Simulation summary

PET-OMAD-S (machine-learned potential) predicts that In3GaAlSb5 (R3m) (remark: without LO-TO splitting) has a highest Γ-point phonon frequency of 303 cm^-1.

In experiments on Si0.75Ge0.25 (diamond-type random alloy, Fd-3m), the highest zone-centre phonon is 502 cm⁻¹ (film, 300 K, Raman scattering). r2SCAN meta-GGA predicts that GeSi3 (P-6m2) (remark: without LO-TO splitting) has a highest Γ-point phonon frequency of 501 cm^-1.

DFT (PBEsol) predicts that Cu2CdGeS2Se2 (C2) (remark: without LO-TO splitting) has a highest Γ-point phonon frequency of 350 cm^-1.

DFT (PBEsol) gives PtPbF6 (R-3, No. 148) (lattice fixed to that of NiPbF6) (remark: without LO-TO splitting) a highest Γ-point phonon frequency of 606 cm^-1.

When WS2 (P63/mmc) is measured, the highest zone-centre phonon is 438.3 cm⁻¹ (powder, 300 K, infrared reflectance). r2SCAN+D3(BJ) gives 2H-WS2 (remark: without LO-TO splitting) a highest Γ-point phonon frequency of 444 cm^-1.

SevenNet-l3i5 (machine-learned potential) gives RbK2TlBr4 (P2/m, No. 10) (lattice fixed to that of RbK2TlCl4) (remark: without LO-TO splitting) a highest Γ-point phonon frequency of 143 cm^-1.

MACE-MPA-0 (machine-learned potential) predicts that Au3Zn (P63/mmc, No. 194) (remark: without LO-TO splitting) has a highest Γ-point phonon frequency of 142 cm^-1.

HSE06 hybrid DFT predicts that V2Os (P-3m1) (remark: without LO-TO splitting) has a highest Γ-point phonon frequency of 316 cm^-1.

MACE-MPA-0 (machine-learned potential) gives PdAuAgIn (I-4m2) (remark: without LO-TO splitting) a highest Γ-point phonon frequency of 142 cm^-1.

SevenNet-0 (machine-learned potential) gives NaRhF6 (R-3) (-2.4% biaxial strain in the (0001) plane, other dimensions held) (remark: doubtful: it relaxed to a cell whose proportions differ from the given one's by over 8%; without LO-TO splitting) a highest Γ-point phonon frequency of 600 cm^-1.

PET-MAD-S 1.6 (machine-learned potential) predicts that LaPdSn (P63/mmc, No. 194) (remark: doubtful: it relaxed to a cell whose proportions differ from the given one's by over 8%; without LO-TO splitting) has a highest Γ-point phonon frequency of 173 cm^-1.

DFT (PBEsol) predicts that Hg2SnGeP4 (I-4, No. 82) (remark: without LO-TO splitting) has a highest Γ-point phonon frequency of 358 cm^-1.

optB88-vdW predicts that β-WB (remark: without LO-TO splitting) has a highest Γ-point phonon frequency of 622 cm^-1.

HSE12 predicts that ZnGaAlSeTe3 (P1) (remark: without LO-TO splitting) has a highest Γ-point phonon frequency of 344 cm^-1.

HSE06 hybrid DFT predicts that SnNb2GaSb2 (P-4m2) (remark: without LO-TO splitting) has a highest Γ-point phonon frequency of 239 cm^-1.

DFT (PBEsol) predicts that half-Heusler TiRhSb (F-43m) (remark: without LO-TO splitting) has a highest Γ-point phonon frequency of 234 cm^-1.

HSE12s gives CaNiPdSi2 (I-4m2) (remark: without LO-TO splitting) a highest Γ-point phonon frequency of 360 cm^-1.

PET-OMat-S (machine-learned potential) gives Mn2FeSn (F-43m) (remark: without LO-TO splitting) a highest Γ-point phonon frequency of 251 cm^-1.

DFT (PBEsol) predicts that CdZn3TeSe3 (Pm, No. 6) (remark: without LO-TO splitting) has a highest Γ-point phonon frequency of 216 cm^-1.

HSE06 hybrid DFT predicts that ScHfSnN (P-3m1, No. 164) (remark: without LO-TO splitting) has a highest Γ-point phonon frequency of 533 cm^-1.

r2SCAN meta-GGA gives AgZnPO4 (I-4, No. 82) ((001) biaxial strain, ε = -0.8%) (remark: without LO-TO splitting) a highest Γ-point phonon frequency of 1021 cm^-1.

DFT (PBEsol) predicts that Rb4TeSe (P4/mmm, No. 123) (remark: without LO-TO splitting) has a highest Γ-point phonon frequency of 96 cm^-1.

r2SCAN+D3(BJ) predicts that In3GaSe2S2 (R3m, No. 160) (uniaxially strained by +3% along [11-20], zero transverse strain) (remark: without LO-TO splitting) has a highest Γ-point phonon frequency of 282 cm^-1.

r2SCAN meta-GGA predicts that RbLiHgF6 (P312, No. 149) (remark: without LO-TO splitting) has a highest Γ-point phonon frequency of 464 cm^-1.